According to DFT-PBEsol, orthorhombic CoNiZrSi₂ in F222, orthorhombic (cell parameters taken from CoPdZrSi₂) has a total magnetic moment per atom of 0.03 μ_B/atom.
At the rSCAN level, tetragonal Tl₂MnF₅ in P4/mmm, tetragonal shows a largest on-site spin moment of 3.722 Bohr magnetons.
At the optB88-vdW level, pyrochlore bismuth pyrostannate in Fd3̄m, cubic shows an average volume per atom of 14.0 Å³ per atom.
According to SevenNet-l3i5 (machine-learned potential), orthorhombic Ta₂TiMoSi₄ in Pmm2, orthorhombic (-0.5% [010] uniaxial strain) has an average volume per atom of 15.6 Å³ per atom.
According to RPA@r2SCAN, cubic ScPt₂Zn in Fm3̄m, cubic (remark: doubtful: it includes the strain energy of another functional's geometry) has a formation energy per atom of -0.95 eV atom⁻¹.
According to DFT-PBEsol, trigonal LaOsSbO₆ in P312, trigonal has a total magnetic moment per atom of 0.22 μ_B/atom.
At the DFT-PBEsol level, orthorhombic Mo₂NiPt in Pmm2, orthorhombic (pressurized to 4 GPa) shows a mean density of states in a window of roughly ±0.2 eV centred on EF of 0.788 states/eV per atom and a ⟨vF⟩ of 3.387 10⁵ m/s.
According to DFT (r2SCAN), rock-salt yttrium antimonide has an average volume per atom of 30.0 Å³ per atom. As measured, it has a volume of 29.28 Å³/atom (diffraction).
At the hybrid DFT (HSE06) level, rhombohedral TaNi₄ in R3̄m, rhombohedral (remark: doubtful) shows a formation energy per atom of 0.15 eV atom⁻¹.
According to SCAN, orthorhombic ordered HfS₀.₅Se₀.₅Te in Pmm2, orthorhombic has a calculated energy gap of 0.00 eV.
According to hybrid DFT (HSE06), CuPdSn6 in R-3 has a calculated energy gap of 0.00 eV.
At the DFT-PBEsol level, cubic Mn₂CoZn in F4̄3m, cubic (remark: not the ground state) shows an elastic modulus C11 of 130.2 GPa, an elastic modulus C12 of 130.0 GPa, an elastic modulus C44 of 117.4 GPa and a largest on-site spin moment of 3.058 Bohr magnetons.
At the hybrid DFT (HSE06) level, rhombohedral LaCuO₃ in R3̄c, rhombohedral (remark: doubtful: it includes the strain energy of another functional's geometry) shows a formation energy per atom of -1.95 eV atom⁻¹.
According to AM05, hexagonal strontium nickelate in P6₃/mmc, hexagonal (+2.4% biaxial strain parallel to (112̄0), zero out-of-plane strain) has an energy difference ΔE with respect to the unstrained lattice of 10.57 meV atom⁻¹ and an average in-plane stress (σxx + σyy)/2 (tensile > 0) of 5.644 GPa.
According to DFT (r2SCAN), tetragonal CoPt₃Al₂ in P4mm, tetragonal (cell parameters taken from CoNi₃Al₂) (remark: doubtful) has a spin polarisation of the electronic states near the Fermi level of -32.28 % and a largest on-site spin moment of 1.151 Bohr magnetons.
According to DFT (r2SCAN), Sr3Ir7Cu2 in R-3m (at 2.5 GPa) (remark: doubtful) has a mean density of states in a window of roughly ±0.4 eV centred on EF of 0.886 states/eV per atom.